First-principles data

InCuBi₂O₆ (Pbca); HSE06+D3; calculated electronic band gap 1.38 eV
Ga₂PtCaO₅ (P2₁/m); DFT (r2SCAN); calculated electronic band gap 2.41 eV
SnNb (P6₃/mmc); DFT (r2SCAN); calculated electronic band gap 0.00 eV
h-BN-type ZnO (P6₃/mmc); hybrid DFT (HSE06); calculated electronic band gap 2.70 eV; vs experiment: ZnO (phase not stated): band gap 3.37 eV (bulk literature value)
CdCu₂SiS₄ (I4̄2m); hybrid DFT (HSE06); calculated electronic band gap 2.36 eV; vs experiment: CdCu2SiS4 (Pmn21): optical gap 2.52 eV (at an unstated temperature, by diffuse reflectance spectroscopy)
Al₂O₃ (C2/m); hybrid DFT (HSE06); calculated electronic band gap 6.93 eV; vs experiment: band gap 7.4 eV (θ)
TiCrO₄ (I4₁md); r2SCAN+U; calculated electronic band gap 0.00 eV
CuZr2N3 (P63/mcm); DFT (r2SCAN); calculated electronic band gap 0.12 eV